First-principles data

HSE predicts that cavoite (CaO7V3) has a free path beyond which half of the heat is carried at 300 K by the Boltzmann equation in HSE06 of 27.9 nm, a share of the heat-carrying phonons' scattering that is by four-phonon collisions at 300 K by the Boltzmann equation in HSE06 of 11.6 % and a share of the lattice thermal conductivity in HSE06 at 300 K that is left in grains of 50 nm of 63.5 %. r²SCAN gives Ba5O14V5 (P-3m1) a largest atomic moment of 1.65 μB, a magnetisation of 0.03 T and a lead of parallel spins over the best other order of -16 meV per magnetic atom. HSE predicts that Ba3B2N4 (P212121) has a calculated least direct gap of 3.77 eV, a calculated band gap with spin-orbit coupling of 3.58 eV, a density of 4.69 g/cm³ and an energy above competing phases of -122 meV/atom. an independent-particle absorption spectrum (r2SCAN, shifted to HSE06's gap) gives Sr(IO3)2·H2O (P21/c) (gap: HSE06, wavelength: 589, thickness: 500) a calculated height of the onset of absorption above the band gap of 0.04 eV, a refractive index at 589 nm of 1.84 and a birefringence at 589 nm of 0.080. r²SCAN predicts that Ba3Mn2O8 (R-3m) has a density of 5.34 g/cm³, an energy above competing phases of -62 meV/atom and a cohesive energy of 5.28 eV/atom. In the lab, it shows a density of 5.25 g/cm³. r2SCAN, from the optical spectrum predicts that Cu2MnS3 (Fdd2) has a plasma energy of the free electrons of 3.80 eV. r²SCAN predicts that Hf3Sn (I4/mmm) has a volume of 21.8 Å³/atom. r2SCAN+rVV10 predicts that PPbS4Tl (Pnma) has a volume of 25.0 Å³/atom. Experimentally, PPbS4Tl (Pnma) has a volume of 25.05 Å³/atom (293 K, diffraction). r²SCAN predicts that AsGeW (C2/m) has a mean linear thermal expansion at 300 K in the full quasi-harmonic approximation by r2SCAN of 6.7 10⁻⁶/K and a share of the positive part of the expansion at 300 K that modes with a negative Grüneisen parameter cancel, by r2SCAN of 0.00 %. Boltzmann equation in the hybrid HSE06 gives AlGa2InO6 (C2/c) a share of the lattice thermal conductivity that is tunnelling between modes at 300 K by the Boltzmann equation in HSE06 of 3.02 %, a ratio of the best direction's lattice thermal conductivity to the worst's at 300 K by the Boltzmann equation in HSE06 of 1.61, a lattice thermal conductivity in its worst direction at 300 K by the Boltzmann equation in HSE06 of 9.82 W/(m K), a mean width of the phonons, as a share of their frequency, in HSE06 at 300 K of 1.2 % and a mean lattice thermal conductivity in HSE06 at 300 K of 12.35 W/(m K). r2SCAN+rVV10 gives Ag2SeSiTe2 (Cmc21) a density of 5.74 g/cm³, an energy above competing phases of 69 meV/atom and a cohesive energy of 3.26 eV/atom. Boltzmann equation in r2SCAN predicts that AlGa2N3 (Imm2) has a share of the lattice thermal conductivity that is tunnelling between modes at 300 K by the Boltzmann equation in r2SCAN of 0.07 %, a ratio of the best direction's lattice thermal conductivity to the worst's at 300 K by the Boltzmann equation in r2SCAN of 1.31, a lattice thermal conductivity in its worst direction at 300 K by the Boltzmann equation in r2SCAN of 114.26 W/(m K), a mean width of the phonons, as a share of their frequency, at 300 K by the Boltzmann equation in r2SCAN of 0.33 % and a mean lattice thermal conductivity at 300 K by the Boltzmann equation in r2SCAN of 127.03 W/(m K). r²SCAN predicts that the (11-22) surface plane of BaGaZn (P-6m2) has a surface energy of 0.66 J/m2. derived from AMSET without the carriers' screening of phonons (r2SCAN's bands fitted to HSE06's, with spin-orbit coupling), and from the phonons' Boltzmann equation (r2SCAN+rVV10) predicts that Cu2MgSiTe4 (I-42m) has a peak figure of merit with holes at 600 K for the lattice scaled from 300 K of 0.445. HSE predicts that lithium disilicate (Ccc2) has a calculated band gap of 7.12 eV. G0W0@r2SCAN predicts that GaTa (Cmcm) has a lifetime of electrons at 2 eV by G0W0 of 12.7 fs, an inelastic mean free path of electrons at 2 eV by G0W0 of 5.5 nm, an inelastic mean free path of electrons at 5 eV by G0W0 of 1.3 nm, a lifetime of holes at 2 eV by G0W0 of 13.2 fs and an inelastic mean free path of holes at 2 eV by G0W0 of 4.4 nm.